DFT results

| crystal | symmetry | system | method | remark | cell volume per atom [Å3/atom] | lab value |
|---|---|---|---|---|---|---|
| Mo2S2SeTe | P1 | - | rVV10 | doubtful: it relaxed to a cell whose proportions differ from the given one's by over 8% | 21.0 | - |
| monoclinic Ga4Te3SSe2 | Cm | - | PET-OMat-S (machine-learned potential) | - | 33.3 | - |
| BaNbP2O8 | C2/m | - | MACE-MPA-0 (machine-learned potential) | - | 15.4 | - |
| Ti4C2AsP | P-6m2 | - | PBEsol | - | 12.6 | - |
| monoclinic CdHgZn2Se4 | Cm | +2% uniaxial deformation along [100] | Stillinger-Weber (force field) | - | 25.4 | - |
| orthorhombic Mg4Bi2AsPO12 | Amm2 | - | PBEsol | - | 12.7 | - |
| rhombohedral BaLa2Pt | R3m | - | PBEsol | - | 38.6 | - |
| CaFe2O4-type strontium indate | - | - | r²SCAN | - | 13.3 | volume 13.10 Å³/atom (diffraction) |
| Cs2SeI4 | I4/mmm | +3% biaxial strain in the (001) plane | r²SCAN | - | 54.7 | - |
| orthorhombic ZnHg3S3Te | Pmn21 | - | HSE06 | - | 26.4 | - |
| orthorhombic ScCoIr2B2 | Cccm | under biaxial strain of -2% in the (010) plane | HSE03 | - | 11.7 | - |
| trigonal Sr2SeH2 | P-3m1 | - | PBEsol | - | 21.7 | - |
| MoRuHg | I4mm | - | HSE06 | - | 16.5 | - |
| Pd2CuSn | I4/mmm | -1.5% biaxial strain in the (010) plane | r2SCAN+SOC | - | 15.3 | - |
| monoclinic HfPt2S3Se3 | Cm | - | r2SCAN+D3(BJ) | - | 21.5 | - |
| AgCuTlInSe4 | I-4 | - | LDA | - | 25.6 | - |
| orthorhombic Cu2HgTe2 | Pmmn | - | HSE06 | - | 22.3 | - |
| monoclinic Na2HPS4 | Cm | - | HSE06 | - | 23.6 | - |
| K2H6SiO6 | R-3 | - | r²SCAN | - | 9.3 | - |
| Hg4Se3Te | Cm | - | PET-MAD-S 1.6 (machine-learned potential) | - | 31.2 | - |
| 2Ha-tantalum diselenide | - | - | HSE06+D3(BJ) | - | 20.7 | volume 21.58 Å³/atom (diffraction) |
| Mg3HgTe4 | P-43m | at 4 GPa | PBEsol | - | 30.8 | - |
| triclinic TiAl3 (titanium trialuminide) | P-1 | - | BEEF-vdW | - | 15.8 | - |
| hexagonal AuIn | P63/mmc | - | TM | - | 21.9 | - |
| trigonal MgHg2O3 | P-3m1 | - | PET-MAD-S 1.6 (machine-learned potential) | - | 12.6 | - |
| hexagonal Au2Sb | P63/mmc | - | PBEsol | - | 21.3 | - |
| Cr3Si-type Mo3Sn | - | under biaxial strain of -0.8% in the (110) plane | r2SCAN+SOC | - | 16.4 | - |
| MgHfPtZn | F-43m | -1.5% biaxial strain in the (001) plane | HSE12s | - | 16.9 | - |
| HfWO4 | I41md | - | PBEsol | - | 11.8 | - |
| SrTe2 | I4/mcm | - | r²SCAN | - | 35.3 | - |
| tetragonal HfTi2Pt4P4 | I-42m | - | r²SCAN | - | 18.1 | - |
| Hg6SeSTe4 | C2 | - | PET-MAD-S 1.6 (machine-learned potential) | - | 31.4 | - |